DFT results

Pt$_{3}$Al in P4/mbm, #127
functional: DFT-r2SCAN
V/N: 14.7 Å^3/atom

CsCu$_{7}$Sn$_{8}$ in P-3m1, #164
functional: r2SCAN+rVV10
V/N: 21.5 Å^3/atom

Lu$_{6}$Zr$_{13}$N$_{20}$ in I4/m, #87
functional: DFT-r2SCAN
V/N: 12.6 Å^3/atom

NbGeSb in Pnma, #62
functional: DFT-r2SCAN
V/N: 19.2 Å^3/atom

calcium ferrite-type magnesium aluminium oxide in Pnma, #62
functional: r2SCAN+rVV10
V/N: 8.5 Å^3/atom
observed: MgAl2O4 (Fd-3m): volume 9.87 Å³/atom (diffraction)

Zr$_{3}$SiB$_{4}$ in P-6m2, #187
functional: DFT-r2SCAN
V/N: 12.4 Å^3/atom

Y2Cu8InSn in P-4m2
functional: DFT-r2SCAN
V/N: 15.5 Å^3/atom

KLi2Sr4Si2Cl3 in R-3m
functional: HSEsol
V/N: 27.2 Å^3/atom

InS$_{2}$ in P-3m1, #164
functional: optB86b-vdW
V/N: 20.8 Å^3/atom

Cu$_{4}$GeS$_{4}$ in P2$_{1}$/c, #14
functional: DFT-r2SCAN
V/N: 17.4 Å^3/atom

TlO(NO3) in Aem2
functional: rev-vdW-DF2
V/N: 14.5 Å^3/atom

W$_{2}$SiB$_{2}$ in Pmmn, #59
functional: DFT-r2SCAN
V/N: 10.7 Å^3/atom

BeCN$_{2}$ in Pmma, #51
functional: DFT-r2SCAN
V/N: 9.5 Å^3/atom

Mg$_{7}$O$_{6}$F$_{2}$ in P-3m1, #164
functional: DFT-r2SCAN
V/N: 9.8 Å^3/atom

copper(I) tetrathiophosphate (Cu$_{3}$PS$_{4}$) in P-43m, #215
functional: DFT-r2SCAN
V/N: 17.2 Å^3/atom
observed: Cu3PS4 (Pmn21): volume 17.52 Å³/atom (diffraction)

HfRuIrIn in F-43m, #216
functional: DFT-r2SCAN
V/N: 16.6 Å^3/atom